DFT results

Formula, Symmetry, Theory, Result, observed
Pb2TlTaO6, Fm-3m, PW91, formation energy -1.61 eV/atom, -
rutile tin dioxide, P42/mnm, GW (G0W0@PBE), theoretical band gap 1.95 eV, "band gap 3.6 eV (300 K, optical)"